Simulation summary

Crystal & Symmetry & Case & Method & Remark & Result & measured \\
\hline
orthorhombic TiHfN$_2$(010) surface & Pmmn & 6.6-Å-thick slab & DFT-LDA & - & average DOS within approximately ±0.2 eV of the Fermi level 0.360 states/eV per atom & - \\
zinc-blende BN(110) surface & - & 12.7-Å-thick slab & non-SCC DFTB+LJ (tight binding) & - & calculated minimum direct energy gap 4.839 eV & BN (hexagonal (h-BN), P63/mmc): smallest direct gap 6.4 eV (film, 300 K, photocurrent spectroscopy) \\
rhombohedral SrHfSbBi(11-20) surface & R3m & 4.3-Å-thick slab & PET-MAD-S 1.6 (machine-learned potential) & - & γ$_{surf}$ 0.59 J m⁻² & - \\
rhombohedral Bi$_2$S$_3$ & R-3m & nanosheet, 2 layers thick & PBE+D3(BJ) & - & VBM depth below vacuum 6.03 eV & - \\
orthorhombic NbTaP$_2$ & Imm2 & - & rSCAN & doubtful: it includes the strain energy of another functional's geometry & heat of formation -1.08 eV/atom & - \\
orthorhombic Fe$_2$Ru & Fmmm & - & DFT (PBE) & - & wavenumber of the lowest-lying optical phonon at the Brillouin zone centre (negative if imaginary) 73.31 cm⁻¹ & - \\
tetragonal Pb$_2$TeS & P4/mmm & - & r2SCAN+rVV10 & - & atomic volume 30.6 A^3/atom & - \\
monoclinic GeSiO$_4$(001) surface & P2$_1$ & 14.1-Å-thick slab & MACE-MPA-0 (machine-learned potential) & - & γ$_{surf}$ 1.39 J m⁻² & - \\
KNO$_3$ phase IV(010) surface & - & 7.9-Å-thick slab & PBE+D3(BJ) & doubtful: it includes the strain energy of another functional's geometry & γ$_{surf}$ 0.40 J m⁻² & - \\
orthorhombic TiHfPbSrO$_6$ & Pmmm & - & DFT (PBE) & - & directional harmonic mean hole mass ⟨1/m$_h$*⟩⁻¹ 0.500 m_0 & - \\
Ni2Cu5 & C2/m & (100) surface, 12.4 Å film & DFT (PBEsol) & - & E$_{vac}$ − E$_F$ 4.67 eV & - \\
BaHfAl4 & F-43m & Ti substituting for Hf, 1 in 4 & r2SCAN meta-GGA & - & average DOS within approximately ±0.4 eV of the Fermi level 0.609 states/eV per atom; total magnetic moment per cell 0.001 μ_B; largest on-site spin moment 0.002 μ_B & - \\
delafossite CoPtO$_2$(11-20) surface & - & 7.1-Å-thick slab & rev-vdW-DF2 & - & average DOS within approximately ±0.2 eV of the Fermi level 0.565 states/eV per atom & - \\
cubic CdS(110) surface & F-43m & 18.6-Å-thick slab & WC & - & electron affinity (EA) 4.71 eV & CdS (P63mc): electron affinity 4.5 eV (n-type) \\
monoclinic In$_2$SeS & Cm & - & MACE-MPA-0+D3(BJ) (machine-learned potential) & - & atomic volume 28.6 A^3/atom & - \\
orthorhombic NiPdSi$_2$(010) surface & Pmc2$_1$ & 11.7-Å-thick slab & DFT (PBE) & - & E$_{vac}$ − E$_F$ 4.26 eV & - \\
rhombohedral AlMg$_4$Sb & R-3m & - & DFT (PBEsol) & doubtful & average DOS within approximately ±0.4 eV of the Fermi level 0.223 states/eV per atom & - \\
HfZrCSi & Pmc21 & - & DFT (PBEsol) & - & heat of formation -0.50 eV/atom & - \\
chalcopyrite AlCuS$_2$(110) surface & I-42d & 5.7-Å-thick slab & DFT (PBEsol) & - & VBM depth below vacuum 5.69 eV & - \\
tetragonal Pb$_2$Pd(101) surface & I4/mcm & 6.7-Å-thick slab & r2SCAN meta-GGA & - & average DOS within approximately ±0.2 eV of the Fermi level 0.723 states/eV per atom & - \\
monoclinic Al$_2$GaInCu$_4$O$_8$ & P2/m & - & r2SCAN meta-GGA & doubtful & directional harmonic mean hole mass ⟨1/m$_h$*⟩⁻¹ 3.784 m_0 & - \\
CSi5 & P-6m2 & neutral Si vacancy (site 4 of 5), 36-atom cell, C-rich & PET-OMat-S (machine-learned potential) & - & formation energy 2.13 eV & - \\
rhombohedral AsSbI$_6$ & R3 & nanosheet, 2 layers thick & r2SCAN+rVV10 & - & VBM depth below vacuum 6.15 eV & - \\
rhombohedral AlScLa$_2$O$_6$ & R-3 & point defect $\mathrm{Zn_{Al}}$, 1-in-4 replacement & DFT (PBEsol) & - & total magnetic moment per cell 1 μ_B; largest on-site spin moment 0.155 μ_B & - \\
orthorhombic Ni$_3$Pd$_2$Co(010) surface & Amm2 & 3.7-Å-thick slab & r2SCAN meta-GGA & doubtful: it includes the strain energy of another functional's geometry & γ$_{surf}$ 2.01 J m⁻² & - \\
NiAs-type MoN(10-10) surface & P6$_3$/mmc & 7.5-Å-thick slab & PET-MAD-S 1.6 (machine-learned potential) & - & γ$_{surf}$ 1.58 J m⁻² & - \\
hexagonal Co$_6$NbTa & P-6m2 & point defect $\mathrm{V_{Co}}^{0}$ (site 2 of 2), 24-atom simulation cell & optB88-vdW+U & - & average DOS within approximately ±0.4 eV of the Fermi level 0.857 states/eV per atom & - \\
rhombohedral AlSc$_3$YN$_5$ & R3m & point defect $\mathrm{C_{N}}$ (site 1 of 5), 1-in-15 replacement & DFT (PBE) & - & energy of substitution 3.88 eV & - \\
rhombohedral NbTaC$_2$ & R-3m & point defect $\mathrm{O_{i}}^{0}$, 32-atom simulation cell & DFT (PBE) & - & average DOS within approximately ±0.4 eV of the Fermi level 0.320 states/eV per atom & - \\
Ge(111) surface & - & 19.7 Å thick hydrogen-passivated film & PBE+D3 & doubtful: it includes the strain energy of another functional's geometry & surface energy referenced to the bulk and molecular H$_2$ 0.400 J m⁻² & - \\
rhombohedral SnSrSe$_2$ & R-3m & - & DFT (PBEsol) & doubtful: it includes the strain energy of another functional's geometry & heat of formation -1.19 eV/atom & - \\
rhombohedral Co$_3$Ge$_2$Se$_2$ & R-3m & - & DFT (PBEsol) & - & atomic volume 14.2 A^3/atom & - \\